| Compound | Symmetry | Case | Functional | Remark | Work function [eV] | experiment |
|---|---|---|---|---|---|---|
| monoclinic cobalt monogermanide (1 1 0) surface | - | 10.7 Å film | DFT (r2SCAN) | - | 4.83 | - |
| NbWS2Se2 | Cm | ultrathin sheet, 2 layers | PBE+D3(BJ) | doubtful | 5.80 | - |
| L10 PdZn (1 0 1) surface | P4/mmm | 4.4 Å film | DFT (LDA) | - | 4.91 | - |
| ZrTi2C | P63/mmc | (11-20) surface, 7.6 Å film | DFT (PBEsol) | - | 3.34 | - |
| tetragonal tin monophosphide (1 0 0) surface | - | 9.5 Å film | PW91 | - | 4.90 | - |
| CoAuIn2Al2 | R-3m | (11-20) surface, 4.2 Å film | DFT (PBE) | - | 4.08 | - |
| CaLaCd2 | - | (110) film, about 11 Å thick, with Sc for the outermost Ca | DFT (PBEsol) | - | 3.44 | - |
| MoAl12 (0 0 1) surface | Im-3 | 11.3 Å film | DFT (PBEsol) | - | 4.10 | - |
| ordered PtGe0.5Si0.5 (0 1 0) surface | P2_1/m | 5.5 Å film | optB88-vdW | - | 4.95 | - |
| V4GaS8 (0 0 1) surface | F-43m | 14.4 Å film | WC | - | 5.28 | - |
| NiCu2Al4 (11-20) surface | R3m | 6.9 Å film | r²SCAN+rVV10 | - | 4.27 | - |
| rutile VO2 | P42/mnm | (001) surface, 4.2 Å film | WC | - | 4.57 | VO2 (P21/c): work function = 4.81 eV |
| WMo | Cmme | (010) surface, 4.4 Å film | DFT (r2SCAN) | - | 4.54 | - |
| Si2CGe (1 1 0) surface | Pmn2_1 | 9.2 Å film | revPBE+D3(BJ) | - | 4.24 | - |
| TaSe2 | P63/mmc | sheet, 5 layers | optB88-vdW | - | 5.57 | TaSe2 (P63/mmc): work function = 5.5 eV (film, 4 layers, in-situ ultraviolet photoemission) |
| TiVMnCo (1 1 0) surface | P4mm | 4.1 Å film | DFT (PBEsol) | - | 4.00 | - |
| zinc-blende FeN | F-43m | (110) surface, 16.2 Å film | DFT (r2SCAN) | doubtful | 4.93 | - |
| MoFe2B4 (0 0 1) surface | Immm | 6.3 Å film | DFT (LDA) | - | 4.75 | - |
| PdNi (11-20) surface | R-3m | 5.3 Å film | DFT (LDA) | - | 4.87 | - |
| NiFe | - | film, in (101) orientation,, about 10 Å thick ({111} on the underlying cubic axes), with Al for the outermost Fe | DFT (PBE) | - | 4.57 | - |
| rock-salt MnO | Fm-3m | (110) surface, 7.9 Å film | DFT (PBE) | not the ground state | 3.38 | - |
| SbAs | R3m | (11-20) surface, 14.2 Å film | DFT (PBEsol) | doubtful | 4.50 | - |
| Sn3H | - | ultrathin sheet, with Cl for the outermost H | HSE06+D3(BJ) | - | 6.41 | - |
| FeCl2 (ferrous chloride) | R-3m | ultrathin sheet, 3 layers | PW91 | - | 5.46 | - |
| VS2 (vanadium disulfide) | P-3m1 | ultrathin sheet, 4 layers | DFT (LDA) | - | 5.75 | - |
| GaSe | P63/mmc | (10-10) surface, 6.5 Å film | DFT (PBE) | - | 4.78 | GaSe (P-6m2): work function = 5.2 eV (ultraviolet photoemission in ultrahigh vacuum) |
| ordered Ta0.5Nb0.5Ru (1 1 0) surface | P4/mmm | 4.3 Å film | DFT (r2SCAN) | - | 4.40 | - |
| L11 PtAg | R-3m | (10-10) surface, 5.7 Å film | DFT (PBE) | - | 4.92 | - |
| ReSTe (0 0 1) surface | F-43m | 15.2 Å film | DFT (PBE) | - | 4.71 | - |
| MnFeCo | Fmm2 | (100) surface, 6.8 Å film | DFT (PBE) | - | 3.53 | - |
| NiAs-type chromium monotelluride (11-20) surface | - | 6.1 Å film | DFT (LDA) | - | 4.53 | - |
| TaMoN2 | P-3m1 | (10-10) surface, 9.9 Å film | DFT (PBE) | - | 4.28 | - |